Formula  Space group  Case  Method  Remark  Result  expt.
B1 indium nitride  -  -1.5% biaxial strain in the (001) plane  DFT-LDA  -  volume 12.1 Å³ per atom  unstrained InN (P63mc): volume = 15.39 Å³/atom (diffraction)
Pd3Ni3GeSi2  P-6  -3% biaxial strain in the (0001) plane  SevenNet-0 (machine-learned potential)  -  volume 12.8 Å³ per atom  -
SnSiO4  P21/c  +1% uniaxial strain along [100]  HSE06@PBE  -  calculated band gap 3.93 eV  -
GaFe3Ta2  P63/mmc  -  DFT (PBE)  -  density of states within about 0.4 eV of the Fermi level 0.844 states/eV per atom; spin polarisation near the Fermi level 15.20 %; largest spin moment on one atom 1.616 μB  -
Re3MoO12  P4/mmm  on the lattice of W3MoO12  RPBE  doubtful  density of states within about 0.4 eV of the Fermi level 0.212 states/eV per atom  -
copper scandium oxide  P63/mmc  on the lattice of CuInO2  DFT (PBEsol)  doubtful  hole mass (harmonic mean over directions) 2.287 m_e  -
Al8NAs4Sb3  P3m1  at 1 GPa  DFT (PBEsol)  -  lattice constant a 4.014 Å; lattice constant c 26.54 Å; density 4.013 g/cm³; mean distance to the nearest neighbour 2.400 Å; shortest distance from Al to its first shell of neighbours 1.853 Å; longest distance from Al to its first shell of neighbours 2.662 Å  -
MgSnO2  P4mm  -  SevenNet-l3i5 (machine-learned potential)  doubtful: it includes the strain energy of another functional's geometry  energy of formation -1.75 eV per atom  -
FePtNi2  R-3m  +0.5% uniaxial strain along [0001]  DFT (PBEsol)  -  volume 12.1 Å³ per atom  -
iron palladium  Pm-3m  at 4.5 GPa  r2SCAN meta-GGA  not the ground state  net moment 1.76 μB per atom  Fe0.5Pd0.5 (alloy, Fm-3m) at ambient pressure: saturation moment per atom = 1.586 μB
lead(II) chloride  -  free-standing 2D crystal  DFT (PBE)  -  hole mass (harmonic mean over directions) 1.859 m_e  -
ordered W0.25Mo0.75Te2  Imm2  +3.6% uniaxial strain along [001]  rev-vdW-DF2  doubtful  energy relative to the unstrained cell 11.09 meV/atom  -